Calculated properties

We ran HSE06 on Ga2PSb (R3m) (+2.4% biaxial strain in the (0001) plane) and found that its volume is 25.4 Å³ per atom.

When 3R-moly disulfide (R3m) (at 1 gigapascals) is calculated with PET-MAD-S 1.6+D3(BJ) (machine-learned potential), the volume is 17.4 Å³ per atom. Measurements on MoS2 (R3m) at ambient pressure find a volume of 17.73 Å³/atom (diffraction).

When Ti2Hg (I4/mmm) is calculated with HISS, the volume is 17.9 Å³ per atom.

When SrO2 (Immm) is calculated with r2SCAN, the volume is 15.2 Å³ per atom. In the lab, SrO2 (I4/mmm) shows a volume of 13.76 Å³/atom (diffraction).

When GaAl2P2As (Imm2) is calculated with rSCAN, the volume is 21.2 Å³ per atom.

We ran OFR2 on Ru5Cu (P-6m2) and found that its volume is 13.2 Å³ per atom.

When VMoN (Imma) is calculated with SevenNet-l3i5 (machine-learned potential) (remark: doubtful: it relaxed to a cell whose proportions differ from the given one's by over 8%), the volume is 11.6 Å³ per atom.

When tantalum diboride (P6_3/mmc) is calculated with r2SCAN, the volume is 9.7 Å³ per atom. In the lab, TaB2 (P6/mmm) shows a volume of 8.93 Å³/atom (diffraction).

When Ti3S5Se (Cm) is calculated with r2SCAN+D3(BJ), the volume is 19.6 Å³ per atom.

We ran r2SCAN on magnesium metaphosphate (P-31m) and found that its volume is 8.6 Å³ per atom.

When Zr2CuAl (I4/mmm) is calculated with TM, the volume is 18.0 Å³ per atom.

When YRhAuCu (Pmmm) is calculated with PBEsol, the volume is 16.4 Å³ per atom.

We ran optB88-vdW on Be3ZnSe4 (P-43m) (at 10 gigapascals) and found that its volume is 16.9 Å³ per atom.

We ran SCAN on AgCuAlGaTe4 (I-4) and found that its volume is 28.5 Å³ per atom.

When SiGe3S6Se2 (P1) is calculated with rVV10 (remark: doubtful: it relaxed to a cell whose proportions differ from the given one's by over 8%), the volume is 26.5 Å³ per atom.

When h-MgO (P63/mmc) (-1.5% biaxial strain in the (11-20) plane) is calculated with TPSSh, the volume is 10.9 Å³ per atom. In experiments on unstrained MgO (Fm-3m), the volume is 9.34 Å³/atom (296 K, diffraction).

When Sc2YAl2N5 (R3m) is calculated with SevenNet-0+D3(BJ) (machine-learned potential), the volume is 10.7 Å³ per atom.

When PbSiO4 (P2/c) is calculated with PBEsol, the volume is 10.5 Å³ per atom.

We ran vdW-DF-cx on Mg4IrCu (I422) (at 7.5 gigapascals) and found that its volume is 16.7 Å³ per atom.

When Y6ZnGeN8 (P-42m) is calculated with PET-OMAD-S (machine-learned potential), the volume is 16.2 Å³ per atom.

We ran PBEsol on HfZr3Nb2N6 (P-6m2) and found that its volume is 11.2 Å³ per atom.

We ran PBEsol on BaAl2Sn2 (I4/mmm) and found that its volume is 26.9 Å³ per atom.

When Al3N2Sb (P3m1) is calculated with SevenNet-l3i5 (machine-learned potential) (remark: doubtful: it relaxed to a cell whose proportions differ from the given one's by over 8%), the volume is 15.1 Å³ per atom.

When InAl4P3As2 (Imm2) is calculated with GFN1-xTB (tight binding), the volume is 22.3 Å³ per atom.

When ZrMoN (P4/nmm) (at 16 gigapascals) is calculated with r2SCAN, the volume is 12.7 Å³ per atom.

When AlGa3Se4F4 (P3m1) is calculated with rVV10, the volume is 21.9 Å³ per atom.

We ran r2SCAN+D3(BJ) on SrRuTeO6 (P312) (at 5 gigapascals) and found that its volume is 13.4 Å³ per atom.

When Lu3GeS2 (P-3m1) is calculated with r2SCAN+D3(BJ)-ATM+SOC, the volume is 20.7 Å³ per atom.

We ran r2SCAN+D3(BJ) on B2ClBr5 (Pm) (at 4 GPa) and found that its volume is 23.4 Å³ per atom.

When IrPtSn4 (P4/mmm) is calculated with TM, the volume is 21.6 Å³ per atom.

When TiTa3V2N6 (R32) is calculated with optB86b-vdW, the volume is 9.8 Å³ per atom.

We ran MS-PBEl on KN3 (R-3m) and found that its volume is 22.2 Å³ per atom. In the lab, KN3 (I4/mcm) shows a volume of 16.62 Å³/atom (diffraction).